Simulation summary

compound & symmetry & case & method & V/N [Å3/atom] & experiment \\
\hline
trigonal Mg2SSe & P3m1 & - & PET-OMat-S (machine-learned potential) & 25.0 & - \\
cubic Al3InP4 & P-43m & - & GFN1-xTB (tight binding) & 22.7 & - \\
cubic magnesium sulfide (MgS) & F-43m & - & PBEsol & 22.5 & MgS (Fm-3m): volume 17.61 Å³/atom (diffraction) \\
GaNbCGe & P3m1 & at 1.5 GPa & PET-OMat-S (machine-learned potential) & 16.3 & - \\
hexagonal Al2SeS & P-6m2 & at 1 GPa & LDA & 21.6 & - \\
hexagonal HfRhSi & P-62m & - & PBE & 15.9 & - \\
TaTiCSn & Pmm2 & at 10 GPa & PBE & 17.0 & - \\
tetragonal Cu2ZnTiSe4 & I-42m & - & PBE & 22.9 & - \\